DFT results

Task: estimate the DFT (PBEsol) result for cubic WO₃ (under uniaxial strain of -1.5% in the [001] direction).
Answer: V/N 13.6 Å³/atom
Experimentally, unstrained WO3 (P21/c) has a volume of 13.22 Å³/atom (diffraction).

Task: estimate the DFT (PBE) result for MgZnO2 in Cm (+4.5% uniaxial strain along [001]).
Answer: V/N 12.4 Å³/atom

Task: estimate the DFT (PBE) result for tetragonal HfSrO₃ in I4/mcm (biaxially strained by +3% in the (001) plane).
Answer: V/N 14.5 Å³/atom

Q: What does DFT (PBEsol) give for Cs2KInI6 in Fm-3m (+2.4% biaxial strain in the (001) plane)?
A: The V/N is 48.8 Å³/atom.

Q: What does r2SCAN meta-GGA give for Ga₃Ti₂Hf₃ in P6₃/mcm (biaxially strained by -1.2% in the (0001) plane)?
A: The V/N is 17.7 Å³/atom.

Task: estimate the DFT (PBEsol) result for Mg₂AsCl in R3m (biaxially strained by +3% in the (0001) plane).
Answer: V/N 26.2 Å³/atom

Q: What does PET-OMAD-S (machine-learned potential) give for ordered In₀.₅Ga₁.₅O₃ in Cm?
A: The V/N is 11.7 Å³/atom.

Task: estimate the WC result for AlMg in P6̄m2.
Answer: V/N 19.2 Å³/atom

Task: estimate the PET-MAD-S 1.6+D3(BJ) (machine-learned potential) result for AlB₃N₄ in Imm2 (at a pressure of 1 GPa).
Answer: V/N 9.7 Å³/atom

Q: What does DFT (PBEsol) give for Cr3Si-type OsMo₃ (biaxially strained by +2.4% in the (001) plane)?
A: The V/N is 15.6 Å³/atom.
Experimentally, unstrained OsMo3 (Pm-3n) has a volume of 15.34 Å³/atom (diffraction).

Task: estimate the DFT-LDA result for CuAu-type In₀.₅Ga₀.₅As.
Answer: V/N 24.9 Å³/atom

Q: What does DFT (PBE) give for Sn₃CoFe₂Sc₃ in P6̄2m?
A: The V/N is 18.1 Å³/atom.

Task: estimate the DFT (PBE) result for ScFeB4 in Pbam.
Answer: V/N 8.6 Å³/atom

Q: What does MACE-MPA-0 (machine-learned potential) give for HfTiO4 in C2/m (C2/m order with 25% unlike pairs)?
A: The V/N is 13.1 Å³/atom.

Q: What does EAM (force field) give for Co5Cu3 in P-6m2 (-2.4% biaxial strain in the (0001) plane)?
A: The V/N is 11.1 Å³/atom.

Q: What does PET-OMAD-S (machine-learned potential) give for Al₂InAs₂Sb in Imm2 (under uniaxial strain of +1.6% in the [010] direction)?
A: The V/N is 26.5 Å³/atom.